At the PET-OMat-S+D3(BJ) (machine-learned potential) level, SeTe in P3$_2$21 (biaxially strained by +0.8% in the (0001) plane) shows an energy relative to the unstrained cell of 0.317 meV/atom and a mean in-plane stress, positive in tension of 0.244 GPa.
According to PBE+D3(BJ), SnMoS4 in P-6m2 (-1% biaxial strain in the (0001) plane) has a lattice constant a of 3.333 Å, a lattice constant c of 11.92 Å, a density of 4.963 g/cm³, a mean distance to the nearest neighbour of 2.490 Å, a shortest distance from Mo to its first shell of neighbours of 2.445 Å and a longest distance from Mo to its first shell of neighbours of 2.445 Å.
According to DFT (PBE), B$_6$Co$_{21}$In$_2$ in Fm-3m has an energy of formation of -0.14 eV per atom.
According to AM05, BP$_2$Sc in P-3m1 (5 GPa) has a density of states within about 0.2 eV of the Fermi level of 0.273 states/eV per atom.
According to rev-vdW-DF2, Sn2BiSb3Te8 in Cm (+1.5% biaxial strain in the (100) plane, other dimensions held) has an energy relative to the unstrained cell of 4.089 meV/atom and a mean in-plane stress, positive in tension of 1.294 GPa.
According to r2SCAN meta-GGA, Al$_4$MgO$_8$Zn in Cm (biaxially strained by -0.75% in the (001) plane) has a mean electron mass of 0.38 electron masses.
At the TPSS level, CoIrSi$_2$ in P4/mmm shows an energy of formation of -0.43 eV per atom.
At the DFT (PBEsol) level, hafnium zirconate in Cmmm shows an elastic Debye temperature of 528.6 K.
According to LDA (VWN), WReS4 in #187 has a density of states within about 0.2 eV of the Fermi level of 0.579 states/eV per atom.
According to r2SCAN+D3(BJ), Mo$_3$S$_6$Te$_2$W in Imm2 (biaxially strained by -1.5% in the (010) plane) has a mean electron mass of 0.60 electron masses.
At the PET-OMAD-S+D3(BJ) (machine-learned potential) level, Al$_4$SSe$_3$ in P3m1 (+1% [11-20] uniaxial strain, lateral dimensions fixed) shows an energy relative to the unstrained cell of 0.530 meV/atom and a uniaxial stress, positive in tension of 0.819 GPa.
According to DFT (PBEsol), HfO$_3$Zn in R3c has a calculated band gap of 3.45 eV.
At the DFT (PBE) level, Al$_2$NiTa in I4/mmm shows a lattice constant a of 3.888 Å, a lattice constant c of 7.869 Å, a density of 8.195 g/cm³ and a mean distance to the nearest neighbour of 2.749 Å.
According to r2SCAN+D3(BJ), antimony sesquioxide in P-3m1 has a volume of 13.9 Å³ per atom. In the lab, Sb2O3 (Fd-3m) shows a volume of 17.17 Å³/atom (diffraction).
According to r2SCAN+D3(BJ), CdHgTe$_2$ in Cm (ordered Cm structure with 39% unlike-atom pairs) has a calculated band gap of 0.30 eV.
At the DFT-LDA level, Ti in Fm-3m shows a bulk modulus of 123 GPa. In experiments on Ti (hcp, P63/mmc), the bulk modulus is 107 GPa (polycrystal).
At the DFT-LDA level, rhombohedral moly disulfide (biaxially strained by +0.5% in the (0001) plane) shows a calculated band gap of 0.67 eV.
At the PET-MAD-S 1.6 (machine-learned potential) level, A-type scandium sesquioxide (uniaxial strain ε = +3.6% along [11-20]) shows a volume of 11.1 Å³ per atom. When unstrained Sc2O3 (Ia-3) is measured, the volume is 11.92 Å³/atom (diffraction).
At the PBE+U level, NiO$_4$SnZn in Imma shows a volume of 11.8 Å³ per atom.
At the HSE06 hybrid DFT level, a nanosheet of HfS$_2$Se$_2$Sn shows a calculated band gap of 0.64 eV.
According to PET-MAD-S 1.6 (machine-learned potential), AlAsIn$_2$P$_2$ in P-3m1 has an elastic constant C44 of 50.19 GPa.
At the DFT (PBEsol) level, K4PbI6 in Pbam (+3% uniaxial strain along [001]) shows a lattice constant a of 9.874 Å, a lattice constant b of 19.74 Å, a lattice constant c of 4.645 Å, a density of 4.127 g/cm³, a mean distance to the nearest neighbour of 3.355 Å and a shortest distance from Pb to its first shell of neighbours of 3.214 Å.
According to DFT (PBE), AlGa$_2$InO$_6$ in R3 (biaxially strained by +0.5% in the (0001) plane) has a volume of 10.5 Å³ per atom.
At the r2SCAN meta-GGA level, AgInPBr in P2/m (at 6 GPa) shows a calculated band gap of 0.00 eV.